Calculated properties

fcc ruthenium by DFT-PBEsol -> volume 13 Å³/atom [experiment: Ru (P63/mmc): volume = 13.55 Å³/atom (diffraction)]
Sc2S3 (scandium(III) sulfide) [C2/m], +0.5% uniaxial strain along [010] by SevenNet-0+D3(BJ) (machine-learned potential) -> volume 20 Å³/atom
TiO2 (titanium dioxide) [C2221] by LAK -> theoretical band gap 4.0 eV [experiment: TiO2 (phase not stated): band gap = 3.0 eV (bulk)]
B2NAs [P-6m2] by rev-vdW-DF2 -> hole mass (harmonic mean over directions) 0.104 m_e
InGaPSb [Pmm2], -2.4% biaxial strain in the (001) plane by PET-OMAD-S+D3(BJ) (machine-learned potential) -> volume 25 Å³/atom
InBPAs [P3m1] by PET-OMAD-S (machine-learned potential) -> lowest optical phonon at the zone centre (negative if imaginary) -25.29 cm⁻¹
MoSnS4 [P-6m2] by rev-vdW-DF2 -> elastic constant C11 171.1 GPa, elastic constant C12 53.42 GPa, elastic constant C13 12.74 GPa, elastic constant C33 49.13 GPa, elastic constant C44 -26.62 GPa
zeta′-Au5Sn, -1.5% biaxial strain in the (0001) plane by PET-OMAD-S (machine-learned potential) -> volume 18 Å³/atom [experiment: unstrained Au5Sn (R32): volume = 17.88 Å³/atom (diffraction)]
BaCaHf2O6 [Pm], +0.75% uniaxial strain along [010] by HSE06@PBE -> theoretical smallest direct gap 5.645 eV
SnGeSe4 [P-3m1] by PBE+D3(BJ) -> density of states at the Fermi level 0.165 states/eV per atom
CaCrTaO5 [C2/c] by PBE+U -> volume 14 Å³/atom
MgZn5O6 [Cm], +2.4% uniaxial strain along [100], other dimensions held by MACE-MPA-0+D3(BJ) (machine-learned potential) -> energy relative to the unstrained cell 4.184 meV/atom, uniaxial stress, positive in tension 4.530 GPa
HfPtSe4 [P2/m] by PBE+D3(BJ) -> bulk modulus 39 GPa
ordered In0.5Ga0.5N [P3m1], +3% biaxial strain in the (11-20) plane, other dimensions held by PET-OMAD-S (machine-learned potential) -> energy relative to the unstrained cell 25.05 meV/atom, mean in-plane stress, positive in tension 9.383 GPa
CdSn2O3 [C2/m], +2.4% uniaxial strain along [010], other dimensions held by r2SCAN+D3(BJ)-ATM -> electron effective mass 0.47 m_e
TiNbGe2 [Cmmm] by revPBE -> theoretical band gap 0.0 eV
Au2PbPAs [Amm2] by DFT-PBEsol -> density of states within about 0.2 eV of the Fermi level 0.327 states/eV per atom
Y2TaAsO8 [Cm], -2% biaxial strain in the (100) plane by DFT-PBE (remark: doubtful) -> hole mass (harmonic mean over directions) 3.530 m_e
ordered Hf0.4Ti0.6N [R-3m], +2% uniaxial strain along [0001] by TPSS -> density of states within about 0.2 eV of the Fermi level 0.390 states/eV per atom
TaNb2AsO10 [Pm] by MACE-MPA-0 (machine-learned potential) -> volume 14 Å³/atom
TiV2 [Fd-3m], +0.75% uniaxial strain along [111] by DFT (r2SCAN) -> theoretical band gap 0.0 eV
ordered Cd0.5Zn0.5Te [R3m], on the lattice of HgZnTe2 by DFT-PBE -> mean distance to the nearest neighbour 2.731 Å, mean distance from the Cd site to its 4 nearest neighbours 2.836 Å
Rb6BiAs [P4/mmm], at 3 GPa by PBE+D3 -> electron effective mass 0.13 m_e
RuRh [C2], +1% biaxial strain in the (010) plane by DFT-PBE -> theoretical band gap 0.0 eV